Benchmark for CaCuIn2 (Cmcm)

Volume: calculated: HISS 22.43 Å³/atom; DFT (PBEsol) 21.51 Å³/atom; hybrid DFT (HSE06) 22.59 Å³/atom; vdW-DF-cx 21.93 Å³/atom; DFT (LDA) 20.68 Å³/atom; r²SCAN+rVV10 21.75 Å³/atom; MACE-MPA-0 (machine-learned potential) 22.71 Å³/atom; DFT (PBE) 22.81 Å³/atom; DFT (r2SCAN) 22.12 Å³/atom; PET-OMat-S (machine-learned potential) 22.72 Å³/atom | experiment: 22.09 Å³/atom (diffraction)